Simulation summary

At the PBEsol+DMFT level, CdLa2MnO6 [R3] (R3 order with 43% unlike pairs) shows a largest long-lived d-shell local moment in the paramagnetic state of 2.976 μ_B and a maximum instantaneous local moment of a d shell of 3.175 μ_B. At the M05-2X level, RbZn2Br5 [C2] shows a calculated energy gap of 7.36 eV. At the rMS-RPBEl level, TaRuAgO6 [P312] shows a calculated energy gap of 0.00 eV. According to PBEsol, TaNiGa [Cmcm] has a mean atomic volume of 14.0 Å³ per atom. At the PET-OMAD-S (machine-learned potential) level, magnesium sulfide [F-43m] shows a formation energy of -1.42 eV/atom. Experiment gives MgS (Fm-3m) a formation enthalpy of -346 kJ/mol (298.15 K). At the vdW-DF2 level, Au12In3Sn [P4/mmm] shows a calculated energy gap of 0.00 eV. According to evGW0@PBEsol, K8NaLi3P4 [Imm2] has a calculated energy gap of 1.24 eV. At the r2SCAN level, Ca2MgRu2 [Immm] shows a formation energy of 0.02 eV/atom. At the PBEsol level, Ir3AgCu2 [P3m1] (on the lattice of Co3AgCu2) shows a calculated energy gap of 0.00 eV. According to MACE-MPA-0 (machine-learned potential), Sn2Cr3Se8 [C2/m] has a lowest Γ-point phonon frequency excluding acoustic modes (imaginary reported as negative) of 48.31 1/cm. According to r2SCAN+D3(BJ), PCl2 [P-1] has a calculated energy gap of 2.61 eV. At the r2SCAN level, LiScSe2 [P3m1] shows an elastic constant C13 of 22.04 GPa, an elastic constant C33 of 78.40 GPa, an elastic constant C44 of 2.87 GPa and a VRH Poisson's ratio of 0.361. According to r2SCAN, FeSi [Pm-3m] (-0.5% uniaxial strain along [001]) has a theoretical density of 6.896 g/cm^3, an average distance from each atom to its closest neighbor of 2.359 Å, a min. Si–1NN distance of 2.359 Å, a d_max from Si to its first coordination shell of 2.359 Å and an average strain perpendicular to the loading direction of 0.110 %. In experiments on unstrained FeSi (cubic, P213), the density is 6.1 g/cm³ (298 K). According to HSE12s, PtTa2Te6 [C2/m] (at 2 GPa) has a calculated energy gap of 0.00 eV. According to BEEF-vdW, ordered Hf0.75Ti0.25Se2 [R-3m] (on the lattice of Hf3ZrSe8) has a threshold energy for strong absorption (10 per micrometer) of 1.261 eV, a reflectance R at λ = 589 nm of 36.48 %, an index of refraction at 589 nm of 2.740, an extinction coefficient at 589 nm of 1.807, an index of refraction at 193 nm of 1.853 and an extinction coefficient at 193 nm of 1.769. According to HSE06+D3(BJ), C7H3F2N [P21/m] (at 1 GPa) has a calculated energy gap of 4.29 eV. At the PET-MAD-S 1.6 (machine-learned potential) level, Mg2AgAu3Zn10 [Cm] shows a mean atomic volume of 16.1 Å³ per atom. According to vdW-DF2, C4H10N4Se2 [P-1] (at 4 GPa) has a calculated energy gap of 2.61 eV. According to rev-vdW-DF2, HfSn4Se10 [P-3m1] (+0.75% biaxial strain in the (0001) plane) has a hole effective mass (harmonic mean over directions) of 0.532 m_0, a strain energy of 1.011 meV per atom and a mean in-plane stress σ_∥ (positive = tensile) of 0.839 GPa. According to r2SCAN, L12 trinickel aluminide (-2% biaxial strain in the (001) plane) has a density of electronic states g(E) within roughly 0.2 eV on either side of the Fermi level of 0.592 states/eV per atom, a ⟨v_F⟩ of 3.088 10⁵ m/s, a spin polarisation of the electronic states near the Fermi level of -63.99 %, a maximum local spin moment of 0.331 μ_B, a strain energy of 7.304 meV per atom and a mean in-plane stress σ_∥ (positive = tensile) of -5.500 GPa. In experiments on unstrained Ni3Al (cubic Cu3Au type (L1_2), Pm-3m), the ordered moment is 0.075 μB (for Ni, magnetisation). According to PBEsol, BaCaIr2O8 [C2] has a net magnetization of 0.17 μB per atom. According to PBEsol, InGa2BP4 [P-4m2] has an average electron effective mass of 0.30 m_0. At the SevenNet-0 (machine-learned potential) level, Pd3In4 [C2/m] shows a formation energy of -0.42 eV/atom. At the HSE06 level, brownmillerite Sr2In2O5 (-1.6% biaxial strain in the (100) plane) shows a calculated smallest direct gap of 2.236 eV.